Calculations on trigonal V6TeSe [P-3, #147] with PBEsol yield a cell volume per atom of 13.5 Å^3/atom.

Calculations on tetragonal VTaSi (vanadium tantalum silicide) [I4/mmm, #139] with r2SCAN yield a cell volume per atom of 15.6 Å^3/atom.

With LDA, we obtain for tetragonal U-Pt-Ga compound UPtGa5 [P4/mmm, #123] a cell volume per atom of 17.2 Å^3/atom.

Calculations on tetragonal In2WO6 (indium tungsten oxide) [I-42m, #121] with PBEsol yield a cell volume per atom of 13.0 Å^3/atom.

Calculations on Ta5Mn4Fe [P4/mmm] with LDA yield a cell volume per atom of 13.5 Å^3/atom.

With PET-OMAD-S (machine-learned potential), we obtain for tetragonal CsTl2NbSe4 (cesium thallium niobium selenide) [I-42m, #121] a cell volume per atom of 32.7 Å^3/atom.

Calculations on hexagonal ScRhGe (scandium rhodium germanide) [P-62m, #189] (+1.6% axial strain in the [11-20] direction) with SevenNet-l3i5 (machine-learned potential) yield a cell volume per atom of 16.8 Å^3/atom.

With r2SCAN, we obtain for rhombohedral Pd-Cu-In compound PdCu2In2 [R-3m, #166] a cell volume per atom of 16.2 Å^3/atom.

With r2SCAN, we obtain for triclinic BaSrY2O5 (barium strontium yttrium oxide) [P-1, #2] (biaxial ε∥ = +0.75%, (001) plane) a cell volume per atom of 16.8 Å^3/atom.

Calculations on rhombohedral Mg2LaTaO6 (magnesium lanthanum tantalum oxide) [R3, #146] with PBEsol yield a cell volume per atom of 11.9 Å^3/atom.

With mBEEF, we obtain for tetragonal Cr2N (chromium nitride) [P4_2/mnm, #136] a cell volume per atom of 9.6 Å^3/atom. Experiment gives Cr2N (P-31m) a volume of 9.97 Å³/atom (diffraction).

Calculations on Co2C [Pnnm] (-0.8% uniaxial strain along [001]) with r2SCAN yield a cell volume per atom of 8.9 Å^3/atom. Measurements on unstrained Co2C (Pnnm) find a volume of 9.38 Å³/atom (diffraction).

Calculations on monoclinic Si7C [Pm, #6] (at p = 2.5 GPa) with r2SCAN yield a cell volume per atom of 16.9 Å^3/atom.

Calculations on cubic Mn-Ru-Sn compound Mn2RuSn [F-43m, #216] (moments aligned in the same direction) with PBEsol yield a cell volume per atom of 14.7 Å^3/atom.

With r2SCAN, we obtain for tetragonal Ba3In2O6 (barium indium oxide) [I4/mmm, #139] (+1.5% axial strain in the [100] direction) a cell volume per atom of 17.5 Å^3/atom. As measured, unstrained Ba3In2O6 (I4/mmm) has a volume of 17.29 Å³/atom (diffraction).

Calculations on Pt5AlGe [P4/mmm] with PBEsol yield a cell volume per atom of 15.4 Å^3/atom.

With r2SCAN+rVV10, we obtain for hcp Fe [P6_3/mmc, #194] (+3% axial strain in the [1-100] direction) a cell volume per atom of 9.9 Å^3/atom. In the lab, unstrained Fe (Im-3m) shows a volume of 11.76 Å³/atom (298 K, diffraction).

Calculations on monoclinic C4H3N3 [Pc, #7] with r2SCAN+D3(BJ)-ATM yield a cell volume per atom of 10.5 Å^3/atom. In experiments on it, the volume is 10.74 Å³/atom (158 K, diffraction).

Calculations on monoclinic Hf-Zr-Ru-Rh compound Hf2Zr2RuRh3 [Pm, #6] (Amm2-type order, 20% pairs of dissimilar atoms) with MACE-MPA-0 (machine-learned potential) yield a cell volume per atom of 18.0 Å^3/atom.

With PBEsol, we obtain for orthorhombic Lu8AsPS4 [Amm2, #38] a cell volume per atom of 20.5 Å^3/atom.

With WC, we obtain for MgRuCuZn [Pmmm] (+2.4% biaxial strain in the (001) plane) a cell volume per atom of 14.0 Å^3/atom.

Calculations on orthorhombic Cu-Mo compound Cu3Mo13 [Amm2, #38] with EAM (force field) yield a cell volume per atom of 15.3 Å^3/atom.

With HSE06, we obtain for rhombohedral Pb2CoTeO6 [R-3, #148] a cell volume per atom of 12.9 Å^3/atom. In experiments on Pb2CoTeO6 (Fm-3m), the volume is 12.82 Å³/atom (diffraction).

Calculations on Na2Ag2GeSn [P-6m2] with HSE06 yield a cell volume per atom of 21.2 Å^3/atom.

With r2SCAN+D3(BJ), we obtain for triclinic C15H10O2 [P-1, #2] (at p = 3 GPa) a cell volume per atom of 8.0 Å^3/atom. Measurements on C15H10O2 (P-1) at ambient pressure find a volume of 9.78 Å³/atom (296 K, diffraction).

Calculations on Ru3Ir4Co [Amm2] (-1.5% uniaxial strain along [100]) with MACE-MPA-0 (machine-learned potential) yield a cell volume per atom of 13.8 Å^3/atom.

Calculations on tetragonal Fe-Pt-Cd compound FePt3Cd2 [P4/mmm, #123] with r2SCAN yield a cell volume per atom of 16.1 Å^3/atom.

Calculations on orthorhombic Ir-In compound IrIn2 [Fddd, #70] (biaxial ε∥ = -1.5%, (001) plane) with r2SCAN yield a cell volume per atom of 19.6 Å^3/atom.

With r2SCAN, we obtain for Mg2Cd5Te7 [R3m] (+0.75% biaxial strain in the (0001) plane) a cell volume per atom of 35.1 Å^3/atom.

With PET-OMat-S (machine-learned potential), we obtain for Sc2Y2GaN5 [R-3m] a cell volume per atom of 12.4 Å^3/atom.

With r2SCAN+D3(BJ), we obtain for BTe3O3F15 [P63/m] (+3% biaxial strain in the (0001) plane) a cell volume per atom of 15.0 Å^3/atom. As measured, unstrained BTe3O3F15 (P63/m) has a volume of 15.40 Å³/atom (diffraction).

With SCAN, we obtain for tetragonal Cs2Rb2Mg4Sb3As [I4mm, #107] a cell volume per atom of 34.1 Å^3/atom.